Calculated properties

Measurements on unstrained GaN (zincblende, F-43m) find an electronic permittivity of 5.3 (300 K). GGA-PBEsol predicts that β-gallium nitride ((001)-plane biaxial strain: -1.2%) has a minimum optical phonon frequency ω_min at the Γ point (imaginary modes negative) of 539.4 cm-1 and a mean electronic dielectric constant ε_∞ of 5.873.
GGA-PBEsol predicts that Al₈Co₄Sc (I4/mmm) ((110)-plane biaxial strain: +0.8%) has a mean atomic volume of 13.7 Å^3/atom.
In experiments on unstrained CsH2PO4 (P21), the highest zone-centre phonon is 2680 cm⁻¹ (80 K, Raman). r²SCAN gives cesium dihydrogen phosphate (P2₁/m) (under uniaxial strain of -4.5% in the [001] direction) (remark: doubtful: two programs disagree under PBEsol; without LO-TO splitting) an ω_max(Γ) of 2948 cm-1.
r²SCAN predicts that PbRbI₂Br (Pmmm) (at 1.5 GPa, starting from the P21/m structure) has a mean atomic volume of 41.6 Å^3/atom.